With LAK, we obtain for β-Bi2Mo2O9 a lattice parameter a of 12.015 Å, a b-axis lattice constant of 10.956 Å, a c-axis length of 17.065 Å and a β angle of 134.67 deg. With BEEF-vdW, we obtain for L12 Mn3Ir (space group Pm-3m) a lattice parameter a of 3.719 Å. Measurements on it find a = 3.778 Å (L12 ordered cubic). Calculations on HfRh3 (space group Pm-3m) with r²SCAN0 yield a lattice parameter a of 3.889 Å. In the lab, HfRh3 (Pm-3m) shows a = 3.912 Å (Cu3Au type). With optB88-vdW, we obtain for cubic lutetium dihydride a lattice parameter a of 5.007 Å. When it is measured, a = 5.033 Å (cubic fluorite-type, powder). With BLYP, we obtain for Ga4SnSe7 (space group Pc) a lattice parameter a of 7.950 Å, a b-axis lattice constant of 7.030 Å, a c-axis length of 13.717 Å and a β angle of 105.74 deg. When it is measured, a = 7.577, b = 6.666, c = 13.023 Å (293 K, X-ray diffraction, on the paper's own axes). With LAK, we obtain for NiSO4·H2O (space group C2/c) a lattice parameter a of 6.870 Å, a b-axis lattice constant of 7.607 Å, a c-axis length of 7.444 Å and a β angle of 116.95 deg. In experiments on it, a = 6.829, b = 7.605, c = 7.463 Å (monoclinic kieserite type (alpha), single crystal, 293 K, C2/c setting, single-crystal XRD, on the paper's own axes). Calculations on rock-salt SrTe (space group Fm-3m) with RPBE yield a lattice parameter a of 6.816 Å. Experimentally, it has a = 6.66 Å (cF8). Calculations on Tl3AsS4 (space group Pnma) with rev-vdW-DF2 yield a lattice parameter a of 8.933 Å, a b-axis lattice constant of 10.858 Å and a c-axis length of 9.152 Å. Measurements on Tl3AsS4 (Pnma) find a = 8.894, b = 10.855, c = 9.079 Å (diffraction, on the paper's own axes). With HSE, we obtain for rutile titanium(IV) oxide a lattice parameter a of 4.581 Å and a c-axis length of 2.944 Å. In experiments on it, a = 4.594, c = 2.959 Å (diffraction). With GGA-PBEsol, we obtain for Na6Si3OS8 (space group P21/c) a lattice parameter a of 6.778 Å, a b-axis lattice constant of 14.333 Å, a c-axis length of 17.421 Å and a β angle of 112.30 deg. With rVV10, we obtain for vanadium aluminium carbide MAX phase a lattice parameter a of 2.913 Å and a c-axis length of 13.165 Å. As measured, it has a = 2.911, c = 13.101 Å (single crystal, single-crystal X-ray diffraction). Calculations on Tm2CdS4 (space group Fd-3m) with revPBE yield a lattice parameter a of 11.271 Å. Experiment gives it a = 11.1 Å (spinel). Calculations on Co2Al5 (space group P63/mmc) with PBE0 yield a lattice parameter a of 7.580 Å and a c-axis length of 7.516 Å. In experiments on it, a = 7.656, c = 7.593 Å. Calculations on Pd2Ga (space group Pnma) with optB86b-vdW yield a lattice parameter a of 5.523 Å, a b-axis lattice constant of 4.072 Å and a c-axis length of 7.832 Å. Experimentally, Pd2Ga (Pnma) has a = 5.483, b = 4.056, c = 7.786 Å (295 K, diffraction, on the paper's own axes). With r²SCAN0, we obtain for spinel CuRh2S4 (space group Fd-3m) a lattice parameter a of 9.769 Å. In the lab, CuRh2S4 (Fd-3m) shows a = 9.72 Å (spinel). Calculations on Ba2B10O17 (space group P-1) with HSE (remark: it relaxed far from the starting structure) yield a lattice parameter a of 6.743 Å, a b-axis lattice constant of 10.008 Å, a c-axis length of 10.152 Å, a unit-cell parameter α of 75.62 deg, a β angle of 82.70 deg and a unit cell angle ∠(a, b) of 72.43 deg. With HSEsol, we obtain for K2AgVS4 (space group Fddd) a lattice parameter a of 5.736 Å, a b-axis lattice constant of 12.913 Å and a c-axis length of 22.060 Å. Experimentally, it has a = 5.807, b = 12.939, c = 22.296 Å (diffraction, on the paper's own axes). Calculations on L21 Cu2NiSn with HSEsol yield a lattice parameter a of 5.961 Å. Measurements on Cu2NiSn (Fm-3m) find a = 5.92 Å (Cu2AlMn type (L21)). Calculations on B2 PdAl (space group Pm-3m) with GGA-PBEsol yield a lattice parameter a of 3.043 Å. In the lab, it shows a = 3.036 Å (CsCl type, high-temperature phase). With GGA-PBE, we obtain for Ba2CuTeO6 (space group C2/m) (remark: it relaxed far from the starting structure) a lattice parameter a of 10.758 Å, a b-axis lattice constant of 5.716 Å, a c-axis length of 10.238 Å and a β angle of 105.66 deg. Calculations on BaEr2ZnO5 (space group Pnma) with r²SCAN+D3 yield a lattice parameter a of 12.182 Å, a b-axis lattice constant of 5.646 Å and a c-axis length of 6.972 Å. When it is measured, a = 12.298, b = 5.694, c = 7.045 Å (powder X-ray Rietveld refinement, on the paper's own axes). With SCAN, we obtain for Cd2SnO4 (space group Pbam) a lattice parameter a of 5.573 Å, a b-axis lattice constant of 9.956 Å and a c-axis length of 3.191 Å. As measured, it has a = 5.546, b = 9.888, c = 3.193 Å (diffraction, on the paper's own axes). With r²SCAN, we obtain for LuPd3 (space group Pm-3m) a lattice parameter a of 4.069 Å. As measured, LuPd3 (Pm-3m) has a = 4.029 Å (diffraction). With vdW-DF2, we obtain for molybdenum(III) bromide (MoBr3) (space group Pmmn) a lattice parameter a of 6.309 Å, a b-axis lattice constant of 11.804 Å and a c-axis length of 6.825 Å. As measured, it has a = 6.077, b = 11.442, c = 6.605 Å (298 K, diffraction, on the paper's own axes). Calculations on palladium(II) iodate (Pd(IO3)2) (space group Pbca) with vdW-DF3-opt2 yield a lattice parameter a of 5.738 Å, a b-axis lattice constant of 5.958 Å and a c-axis length of 15.123 Å. Experiment gives Pd(IO3)2 (Pbca) a = 5.839, b = 6.037, c = 15.071 Å (293 K, diffraction, on the paper's own axes). Calculations on SrM (SrFe12O19) (space group P63/mmc) with HSEsol yield a lattice parameter a of 5.832 Å and a c-axis length of 22.793 Å. In experiments on it, a = 5.86, c = 23.03 Å (magnetoplumbite, 298 K). With optB86b-vdW, we obtain for downeyite (selenious anhydride) a lattice parameter a of 8.306 Å and a c-axis length of 5.122 Å. In experiments on SeO2 (P42/mbc), a = 8.37, c = 5.06 Å (selenolite). With r²SCAN0, we obtain for phenacite-type dilithium tungstate a lattice parameter a of 14.260 Å and a c-axis length of 9.502 Å. When it is measured, a = 14.361, c = 9.602 Å (phenakite type, single crystal, X-ray diffraction). With AM05, we obtain for B20 PdGa a lattice parameter a of 4.873 Å. In experiments on it, a = 4.897 Å (295 K, Guinier powder X-ray diffraction). With HSE06+D3, we obtain for Cu3CdTi4O12 (space group Im-3) a lattice parameter a of 7.318 Å. Experiment gives it a = 7.384 Å (ceramic). With LAK, we obtain for russellite bismuth tungsten oxide a lattice parameter a of 5.582 Å, a b-axis lattice constant of 16.723 Å and a c-axis length of 5.620 Å. As measured, it has a = 5.441, b = 16.44, c = 5.47 Å (298 K, powder XRD, on the paper's own axes). With r²SCANh, we obtain for Zn2MoO4(TeO3) (space group P21) a lattice parameter a of 5.154 Å, a b-axis lattice constant of 8.417 Å, a c-axis length of 7.256 Å and a β angle of 99.57 deg.